* copper(I) hexafluoroantimonate (CuSbF6) (space group R-3, rhombohedral): hybrid DFT (HSE06) maximum local spin moment 0.052 μB
* HfV2Se4 (space group Imma): mBEEF maximum local spin moment 2.532 μB
* iron(III) tantalate (FeTaO4) (space group I-4m2, tetragonal), -2.4% biaxial strain parallel to (001): DFT (r2SCAN) (remark: doubtful: the result may have an error that comes from the set-up or the analysis) maximum local spin moment 3.919 μB; vs experiment: unstrained FeTaO4 (P42/mnm): ordered moment 2.96 μB (for Fe, 77 K)
* GdTaO4 (space group P2/c), -2% biaxial strain in the (001) plane: DFT (r2SCAN) maximum local spin moment 6.928 μB, E_strained − E_unstrained 9.094 meV per atom, mean biaxial stress (tension positive) -5.965 GPa
* wolframite-type nickel molybdate, -1% biaxial strain parallel to (010): hybrid DFT (HSE06) (remark: not the ground state) maximum local spin moment 1.740 μB, E_strained − E_unstrained 1.877 meV per atom, mean biaxial stress (tension positive) -2.896 GPa; vs experiment: unstrained NiMoO4 (C2/m): ordered moment 1.45 μB (for Ni, 1.5 K, neutron powder diffraction)
* Cs2BaMnBr6 (space group P-3m1): r²SCANh maximum local spin moment 4.565 μB
* Ba2V3O9 (space group P21, monoclinic), -0.5% biaxial strain parallel to (001): BEEF-vdW maximum local spin moment 0.936 μB
* CaOsRuO6 (space group P312), on the lattice of SrOsRuO6: DFT (LDA) maximum local spin moment 0.000 μB
* Ba2LaRuO6 (space group P-1, triclinic), +1% biaxial strain parallel to (100): vdW-DF-C09 (remark: not the ground state) maximum local spin moment 1.866 μB; vs experiment: unstrained Ba2LaRuO6 (P-1): ordered moment 1.96 μB (powder, for Ru, neutron diffraction)
* NbPd2Cu (space group P4/mmm, tetragonal): DFT (LDA) (remark: doubtful: a missing or small moment may come from starting with too little spin, or none) maximum local spin moment 0.000 μB
* Cs2NiBr5 (space group I4mm, tetragonal): PBEsol+SOC maximum local spin moment 0.627 μB, max. abs. orbital moment on a single atom 0.017 μB
* molybdenum pentafluoride (MoF5) (space group C2/c, monoclinic): hybrid DFT (HSE06) maximum local spin moment 0.583 μB
* CsNaMoCl6 (space group P312), -1.2% biaxial strain in the (0001) plane: DFT (r2SCAN) maximum local spin moment 1.519 μB, E_strained − E_unstrained 0.623 meV per atom, mean biaxial stress (tension positive) -0.248 GPa
* Hg2MnZnS2Se2 (space group Cm, monoclinic): DFT (r2SCAN) (remark: not the ground state) maximum local spin moment 4.414 μB, ΔH_mix relative to HgZnSSe (Cm) and HgMnSSe (Cm) -6.214 meV per atom
* VTl2F4 (space group I4/mmm, tetragonal), +2.4% biaxial strain parallel to (001), zero out-of-plane strain: AM05+U maximum local spin moment 2.711 μB
* Fr2MoOI5 (space group I4mm, tetragonal), -4.5% strain applied along the [110] axis: hybrid DFT (HSE06) (remark: not the ground state) maximum local spin moment 0.472 μB, E_strained − E_unstrained 2.152 meV per atom, uniaxial stress (+ tensile, − compressive) -0.319 GPa
* manganese monoxide (MnO) (space group Cmc21, orthorhombic), -3% biaxial strain parallel to (001): vdW-DF-cx maximum local spin moment 4.132 μB; vs experiment: unstrained MnO (Fm-3m): ordered moment 4.79 μB (for Mn)
* Cu2SnGeO6 (space group Pmm2): HSEsol (remark: not the ground state) maximum local spin moment 0.766 μB
* TiAgF6 (space group P-1, triclinic): PBEsol+SOC maximum local spin moment 0.582 μB, max. abs. orbital moment on a single atom 0.110 μB
* MnFeNiGa (space group F-43m, cubic), 5 GPa: hybrid DFT (HSE06) (remark: doubtful: the run may have ended in a false, metastable or unconverged electronic or spin state) maximum local spin moment 3.891 μB
* cubic spinel CdV2O4: WC (remark: not the ground state) maximum local spin moment 1.508 μB; vs experiment: CdV2O4 (I41/amd): ordered moment 1.19 μB (powder, for V)
* AgMnInTe3 (space group P1), -1.5% biaxial strain in the (100) plane: hybrid DFT (HSE06) maximum local spin moment 4.451 μB
* PbSc2RuO6 (space group R3, rhombohedral): hybrid DFT (HSE06) maximum local spin moment 1.332 μB
* O (space group P42/mnm): r²SCAN+SOC maximum local spin moment 0.831 μB, max. abs. orbital moment on a single atom 0.001 μB